| crystal | symmetry | case | theory | remark | ionization potential [eV] | experiment |
|---|---|---|---|---|---|---|
| KInS | Cmcm | (001) surface, 6.0 Å film | TM | - | 3.89 | - |
| rutile-type CaCl2 | - | (101) surface plane, thickness t = 6.9 Å | r²SCAN | - | 7.66 | - |
| CaAl2O4 | P2_1/m, #11 | (010) surface plane, thickness t = 7.5 Å | HSE06 | - | 6.36 | - |
| ordered Cd0.6Zn0.4S0.4Se0.6 | R3m, #160 | (11-20) surface plane, thickness t = 8.2 Å | r²SCAN | - | 6.10 | - |
| BiIn2Sb3Te9 | Cm, #8 | 2D slab, 1-layer-thick film | BEEF-vdW | - | 5.19 | - |
| TlHfS2Cl | P21/m | (100) surface, 16.0 Å film | PBEsol | - | 5.66 | - |
| SrPtH4 | Immm, #71 | (001) surface plane, thickness t = 7.0 Å | HSE06 | - | 6.81 | - |
| HgIn4P4S | R3m | (11-20) surface, 8.3 Å film | revTPSS | - | 5.39 | - |
| AgAuCl4 | C2/c, #15 | 2D slab, 1-layer-thick film | r²SCAN | - | 7.06 | - |
| CoSI | C2/m, #12 | 2D slab, N = 2 layers | rev-vdW-DF2 | - | 5.09 | - |
| SrNiF4 | Cmc21 | (010) surface, 21.5 Å film | PBEsol | not the ground state | 5.50 | - |
| AuCoF6 | - | 2D slab | PBEsol | - | 7.89 | - |
| CdS | P42/mnm | (101) surface, 10.7 Å film | PBEsol | - | 6.00 | CdS (P63mc): ionisation energy = 7.21 eV |
| Ba2Se3 | P-1, #2 | (010) surface plane, thickness t = 9.8 Å | HISS | - | 4.49 | - |
| Ba2GeNAs | P2_1/m, #11 | (010) surface plane, thickness t = 6.3 Å | PBEsol | - | 2.81 | - |
| CuInS2 | Pna21 | (010) surface, 15.5 Å film | HISS | - | 6.27 | CuInS2 (I-42d): ionisation energy = 5.05 eV |
| ordered Hf0.25Zr0.75S2 | P2/m, #10 | 2D slab, 1-layer-thick film | HSE06+D3(BJ) | - | 7.08 | - |
| ScOCl | Pmmn, #59 | 2D slab, N = 3 layers | HISS | - | 9.94 | - |
| KCuSe | P6_3/mmc, #194 | (11-20) surface plane, thickness t = 6.2 Å | HSE06 | - | 4.89 | - |
| half-Heusler VRuSb | F-43m, #216 | (110) surface plane, thickness t = 6.3 Å | HSE06 | - | 4.39 | - |
| CaAgF3 | R3c, #161 | (11-20) surface plane, thickness t = 8.9 Å | HSE06 | - | 7.11 | - |
| LaPtAs | I4_1md, #109 | (110) surface plane, thickness t = 5.9 Å | r2SCAN+SOC | - | 3.65 | - |
| Y2CI2 | P-3m1 | sheet, 1 layer | HSE06+D3 | - | 5.62 | - |
| SrTiO3 | P2_1/m, #11 | (010) surface plane, thickness t = 7.7 Å | TM | - | 5.22 | SrTiO3 (cubic perovskite, Pm-3m): ionisation energy = 7.5 eV ((001) face, photoelectron spectroscopy) |
| Ag2InBS4 | I-4 | (100) surface, 8.3 Å film | HSE06 | - | 5.93 | - |
| Cs2AgCuBr6 | I4/mmm | (100) surface, 3.7 Å film | SOGGA | - | 5.80 | - |
| SnZrBr6 | R-3, #148 | (11-20) surface plane, thickness t = 10.2 Å | HISS | - | 7.56 | - |
| Mg2BN2Br | C2/c, #15 | (010) surface plane, thickness t = 9.9 Å | LAK | - | 5.44 | - |
| Hg2Zn3Se4Te | R3m | (010) surface, 8.4 Å film | HSE03 | - | 5.85 | - |
| ordered Ga2Se1.5Te1.5 | Cm, #8 | (010) surface plane, thickness t = 8.1 Å | HSE06 | - | 6.02 | - |
| Co2BiO6 | P-31m, #162 | (11-20) surface plane, thickness t = 9.7 Å | HSE06 | - | 7.09 | - |
| PtBiSb | P213 | (001) surface, 6.6 Å film | r²SCAN | - | 4.51 | - |